Formula, Symmetry, System, Theory, Remark, Result, expt.
rhombohedral Ba2AsBr, R-3m, -, EV93, -, computed smallest valence-to-conduction band gap at the same k-point 1.637 eV, -
monoclinic LaIn2BiSe4, P2/m, -, PBE0, -, computed smallest valence-to-conduction band gap at the same k-point 1.586 eV; median of the optical transition energies 4.054 eV, -
C4S6, P21/c, -, HSE06+D3(BJ), -, computed smallest valence-to-conduction band gap at the same k-point 2.341 eV; direction-averaged hole mass m_h (harmonic mean) 1.816 m_0, -
orthorhombic Hf2SnSiO8, Cmm2, -, HSE03, -, computed smallest valence-to-conduction band gap at the same k-point 4.473 eV, -
monoclinic Al4InGaP4As2, Cm, "ε_[001] = +4.5%, uniaxial", B3LYP, -, computed smallest valence-to-conduction band gap at the same k-point 2.548 eV, -
orthorhombic C4H10N2O4, P212121, P = 2 GPa, DD-r2SCANH, -, computed smallest valence-to-conduction band gap at the same k-point 9.083 eV, "C4H10N2O4 (P212121) at ambient pressure: optical gap = 5.1 eV (single crystal, UV-vis absorbance and diffuse reflectance edge)"
orthorhombic Ca2LaAuSe4, Cmmm, -, r2SCAN+D3(BJ), -, computed smallest valence-to-conduction band gap at the same k-point 1.873 eV, -
monoclinic C14H8Se2, P21/c, P = 6 GPa, rVV10, -, computed smallest valence-to-conduction band gap at the same k-point 1.978 eV, -
trigonal BaCa2CdSi2O8, P-3m1, -, DD-PBE0, -, computed smallest valence-to-conduction band gap at the same k-point 6.810 eV, -
monoclinic Mo3S2Se4, Cm, "under biaxial strain of +2.25% in the (001) plane, other dimensions fixed", r2SCAN+D3(BJ), -, computed smallest valence-to-conduction band gap at the same k-point 1.426 eV, -
cubic CsPbBr3, -, -, HSE, -, computed smallest valence-to-conduction band gap at the same k-point 2.311 eV; direction-averaged hole mass m_h (harmonic mean) 0.171 m_0; VRH shear modulus G 8.59 GPa; VRH Young's modulus 22.51 GPa; C11 45.71 GPa; C12 6.74 GPa, "CsPbBr3 (Pnma): hole mass = 0.24 m_e (single crystal, angle-resolved photoelectron spectroscopy), Young's modulus = 15.8 GPa"
monoclinic C3HClTe3, P21/c, P = 6 GPa, HSE06+D3(BJ), doubtful: the cell isn't fully relaxed, computed smallest valence-to-conduction band gap at the same k-point 1.255 eV; direction-averaged hole mass m_h (harmonic mean) 0.841 m_0, -
Li9BiSb2, Immm, +1.5% biaxial strain in the (001) plane, evGW@r2SCAN, -, computed smallest valence-to-conduction band gap at the same k-point 1.412 eV, -
SbSe2, C2/m, +2% biaxial strain in the (001) plane, GW (G0W0@r2SCAN), -, computed smallest valence-to-conduction band gap at the same k-point 1.305 eV, -
rhombohedral Al7P4Sb3, R3, -1% (11-20) biaxial strain, SG4, -, computed smallest valence-to-conduction band gap at the same k-point 1.375 eV, -
tetragonal SbOBr, P4/nmm, +4.5% (001) biaxial strain, HSE06+D3, -, computed smallest valence-to-conduction band gap at the same k-point 2.426 eV; direction-averaged hole mass m_h (harmonic mean) 0.810 m_0; total energy per atom referenced to zero strain 39.06 meV per atom; half-trace of the in-plane stress tensor (compression negative) 6.567 GPa, -